| Formula | Symmetry | System | Method | Remark | Result | measured |
|---|---|---|---|---|---|---|
| ZnPd3 | #194 | - | PET-OMat-S (machine-learned potential) | - | elastic constant C44 28.98 GPa; Poisson's ratio (Hill average) 0.399; longitudinal speed of sound in a polycrystal 4.349 km/s; transverse speed of sound in a polycrystal 1.783 km/s; elastic Debye temperature 243.6 K | - |
| RuIr2Co | Pmmm | spins parallel | PBEsol | - | density of states within about 0.4 eV of the Fermi level 1.127 states/eV per atom; spin polarisation near the Fermi level -11.55 %; largest spin moment on one atom 1.022 μB | - |
| alpha-Li3N | - | - | r2SCAN+D4 | without LO-TO splitting | highest zone-center phonon frequency 691 cm⁻¹ | - |
| NbRuFeIn | F-43m | +1.5% biaxial strain in the (001) plane | BEEF-vdW | - | volume 16 Å³ per atom | - |
| cubic double perovskite Sr2AlTaO6 | - | -1% uniaxial deformation along [110] | TASK | - | median energy of the optical transitions 11.24 eV | - |
| Ag4Cl2IBr | #5 | - | HSE06 | - | lattice constant a 8.831 Å; lattice constant b 12.53 Å; lattice constant c 6.243 Å; density 4.821 g/cm³; mean distance to the nearest neighbour 2.672 Å | - |
| CaP2S4 | I4/m | on the lattice of CaB2S4 | r2SCAN | - | density of states within about 0.2 eV of the Fermi level 0.310 states/eV per atom | - |
| C18H12Br4 | #2 | - | HSE06+D3 | - | longest distance from H to its first shell of neighbours 1.087 Å | - |
| WAs2 | #140 | - | rev-vdW-DF2 | - | calculated band gap 0.0 eV | - |
| ScTiP2 | #166 | - | PBEsol | - | bulk modulus 125 GPa | - |
| HgZnSeTe | #31 | - | Stillinger-Weber (force field) | - | lowest optical phonon at the zone centre (negative if imaginary) 41.81 cm⁻¹ | - |
| Ho2CN2O2 | #164 | at a pressure of 20 GPa | TASK | - | largest spin moment on one atom 3.867 μB | - |
| Tl2TeO2F4 | #87 | - | LDA | - | mean electron effective mass 0.88 electron masses | - |
| TlNbF8 | Amm2 | - | DSH | - | onset of strong absorption (10 per μm) 7.643 eV; reflectance at 589 nm 4.654 %; refractive index at 589 nm 1.550; extinction coefficient at 589 nm 0.000; refractive index at 193 nm 1.711; extinction coefficient at 193 nm 0.000 | - |
| CrFeIr2 | #47 | biaxially strained by +1% in the (001) plane | MACE-MPA-0 (machine-learned potential) | - | volume 14 Å³ per atom | - |
| Cs2SiF6 | #225 | biaxially strained by +1% in the (111) plane | PET-OMat-S (machine-learned potential) | - | volume 21 Å³ per atom | unstrained Cs2SiF6 (Fm-3m): volume 19.52 Å³/atom (diffraction) |
| PdNb2Se6 | #12 | - | LDA (VWN) | - | density of states within about 0.2 eV of the Fermi level 0.223 states/eV per atom | - |
| C10H6B2F4N4 | C2/m | at 4 GPa | HISS | - | calculated smallest direct gap 5.239 eV | - |
| La3Au3Bi2AsH3 | #146 | - | HSE06 | doubtful | mean electron effective mass 0.88 electron masses | - |
| MnPt2Al | #65 | biaxially strained by +2% in the (010) plane | r2SCAN | not the ground state | net magnetic moment 1.1 μB per atom | - |
| PtMnO2 | R-3m | on the lattice of PtCoO2 | r2SCAN | - | density of states within about 0.2 eV of the Fermi level 0.585 states/eV per atom; largest spin moment on one atom 3.566 μB | - |
| Ag7Tl | #225 | - | SevenNet-0 (machine-learned potential) | - | longitudinal speed of sound in a polycrystal 3.010 km/s; transverse speed of sound in a polycrystal 1.120 km/s; elastic Debye temperature 141.6 K | - |
| FeAlSe3 | #36 | - | PBEsol+DMFT | - | largest lasting moment of a d shell in the paramagnet 0.643 μB; largest instantaneous moment of a d shell 1.791 μB; mass enhancement of the quasiparticles 1.612 | - |
| CuCo2CrO4 | #12 | - | PBEsol | - | density of states within about 0.2 eV of the Fermi level 0.244 states/eV per atom; spin polarisation near the Fermi level 15.38 %; largest spin moment on one atom 3.291 μB | - |
| Heusler NbCo2Al | #225 | -1.5% uniaxial deformation along [001] | PBEsol | - | net magnetic moment 0.5 μB per atom | unstrained NbCo2Al (Fm-3m): saturation moment per atom 0.3375 μB |
| orthorhombic YCrO3 | - | +0.8% uniaxial deformation along [100] | r2SCAN+rVV10 | not the ground state | hole mass (harmonic mean over directions) 2.652 m_e; largest spin moment on one atom 2.824 μB | unstrained YCrO3 (orthorhombic perovskite, Pnma): ordered moment 3 μB (for Cr, neutron diffraction) |
| LiMgLa2Rh2Si4 | #21 | - | r2SCAN | - | lattice constant a 5.950 Å; lattice constant b 10.39 Å; lattice constant c 5.955 Å; density 5.659 g/cm³; mean distance to the nearest neighbour 2.618 Å | - |
| AlB2-type NbB2 | #191 | - | PBEsol | - | bulk modulus 302 GPa | - |
| SnHfMoS6 | #156 | - | optB86b-vdW | - | calculated band gap 0.0 eV | - |
| scheelite-type SrMoO4 | - | at a pressure of 12 GPa | HSE06 | doubtful | hole mass (harmonic mean over directions) 2.179 m_e | - |
| TiSeSN3Cl2 | #2 | - | r2SCAN+rVV10 | - | density 2.899 g/cm³; mean distance to the nearest neighbour 1.836 Å; lattice constant a 5.792 Å; lattice constant c 8.208 Å; mean distance from the Ti site to its 2 nearest neighbours 1.940 Å | - |
| beta-InSe | - | - | rVV10 | - | volume 31 Å³ per atom | - |